DFT-HSE06 run on HfO₃Pb [Amm2], cell parameters taken from PbTiO₃ finished: calculated smallest direct gap = 3.685 eV [experimental value: unstrained HfO3Pb (perovskite, Pbam): band gap 3.4 eV (optical measurement)]
PBE0@PBE run on BaMgNNa₂O₈P [P3], +2.4% [112̄0] uniaxial strain finished: calculated smallest direct gap = 7.267 eV
DFT-HSE06 run on Ga₃InS₄ [P3m1] finished: calculated smallest direct gap = 2.112 eV
DFT-PBEsol run on O₈SnTi₂Zr [Pmm2], P = 6 GPa finished: calculated smallest direct gap = 2.357 eV
MS2 run on AuF₄K [I4/mcm] finished: calculated smallest direct gap = 2.818 eV
DFT-PBE run on Cd₂S₅Se₃Zn₆ [P3m1], ε_biax = +0.5% in the (112̄0) plane finished: calculated smallest direct gap = 0.818 eV
HSE06@PBE run on forsterite (Mg₂O₄Si) [Pnma], +1.5% axial strain along [100] at fixed cross-section finished: calculated smallest direct gap = 6.645 eV [experimental value: unstrained Mg2O4Si (forsterite, Pnma): band gap 8.4 eV (single crystal)]
PBE0 run on HfZr3O8 [Pmmm] finished: calculated smallest direct gap = 5.772 eV
DFT-PBEsol run on AlInO₃ [R32], +3% axial strain along [11̄00] at fixed cross-section finished: calculated smallest direct gap = 2.444 eV
DFT-HSE06 run on cubic BaO₃Ti finished: calculated smallest direct gap = 3.219 eV [experimental value: band gap 3.41 eV (thermal gap from high-temperature equilibrium conductivity (above 600 C), conductivity minimum vs PO2)]
DFT-HSE06 run on MgS [P6₃mc] finished: calculated smallest direct gap = 4.570 eV
PBE0 run on O₉Pb₃SnTi₂ [Cm], ε_biax = +1.5% in the (001) plane finished: calculated smallest direct gap = 4.114 eV
DFT-PBEsol run on HfO₄Zr [Pc], ε_biax = -4.5% in the (001) plane finished: calculated smallest direct gap = 3.810 eV
DFT-PBEsol run on S₂SnZn, free-standing 2D crystal finished: calculated smallest direct gap = 1.805 eV
GLLB-SC run on InAlSe2 [Cm] finished: calculated smallest direct gap = 2.086 eV
DFT-r2SCAN run on GaN₄Y₃ [P4̄3m] finished: calculated smallest direct gap = 0.765 eV